{"compound": "orthorhombic HgNaAs", "space_group": "Fddd", "method": "r2SCAN+rVV10", "calculated energy gap [eV]": 1.0}
{"compound": "SrIn2Bi", "space_group": "P4/mmm", "method": "r2SCAN", "calculated energy gap [eV]": 0.0}
{"compound": "orthorhombic VFeCuO5", "space_group": "Pnma", "method": "HSE06", "calculated energy gap [eV]": 3.2}
{"compound": "tetragonal BeB2CN4", "space_group": "I-42m", "method": "HSE06", "calculated energy gap [eV]": 5.6}
{"compound": "trigonal Ti3S4F", "space_group": "P-3c1", "method": "r2SCAN+rVV10", "calculated energy gap [eV]": 0.0}
{"compound": "triclinic NbCa3O5", "space_group": "P-1", "method": "r2SCAN", "calculated energy gap [eV]": 0.6}
{"compound": "CaAl2S4", "space_group": "Pc", "measured": "CaAl2S4 (Fddd): band gap 4.63 eV (single crystal, 300 K, optical energy gap)", "method": "r2SCANh", "calculated energy gap [eV]": 4.7}
{"compound": "orthorhombic AuSiNS", "space_group": "Pna21", "method": "r2SCAN+rVV10", "calculated energy gap [eV]": 2.4}
{"compound": "monoclinic Mg2ScSi2", "space_group": "P21/c", "method": "r2SCAN", "calculated energy gap [eV]": 0.0}
{"compound": "Rh2RuTe6", "space_group": "C2/m", "method": "r2SCAN+rVV10", "calculated energy gap [eV]": 0.0}
{"compound": "cubic Be3Pd4Li", "space_group": "Im-3m", "method": "r2SCAN", "calculated energy gap [eV]": 0.0}
{"compound": "rhombohedral Os2Cr2O11", "space_group": "R-3m", "method": "r2SCAN+U+rVV10", "calculated energy gap [eV]": 0.3}
{"compound": "TaAs", "space_group": "P-6m2", "method": "r2SCAN+rVV10", "calculated energy gap [eV]": 0.0}
{"compound": "tetragonal Co2Fe3Si3", "space_group": "I-42d", "method": "r2SCAN", "calculated energy gap [eV]": 0.0}
{"compound": "rhombohedral Fe2Mn3Ni4Si3O16", "space_group": "R3m", "method": "r2SCAN", "calculated energy gap [eV]": 0.2}
{"compound": "Sr2FeCo2NiP4", "space_group": "P-4m2", "method": "r2SCAN", "calculated energy gap [eV]": 0.0}
{"compound": "trigonal RbK3SeSCO3", "space_group": "P3m1", "method": "HSE06", "calculated energy gap [eV]": 3.0}
{"compound": "Ag2WO4", "space_group": "P1", "measured": "Ag2WO4 (β): optical gap 2.93 eV (powder, UV-vis diffuse reflectance)", "method": "HSE06", "calculated energy gap [eV]": 3.0}
{"compound": "orthorhombic Be4SiO3N2", "space_group": "Cmc21", "method": "r2SCAN", "calculated energy gap [eV]": 6.3}
{"compound": "Ca3TiOS4", "space_group": "P-1", "method": "r2SCAN", "calculated energy gap [eV]": 0.7}
{"compound": "orthorhombic MgY2SiO6", "space_group": "Cmc21", "method": "r2SCAN+U", "calculated energy gap [eV]": 4.4}
{"compound": "monoclinic In2F3", "space_group": "C2/m", "method": "HSE06", "calculated energy gap [eV]": 1.6}
{"compound": "tetragonal MoTiZn2N4", "space_group": "I4/mmm", "method": "r2SCAN", "calculated energy gap [eV]": 0.0}
{"compound": "MgZnSe2", "space_group": "Pmn21", "method": "r2SCAN+rVV10", "calculated energy gap [eV]": 2.5}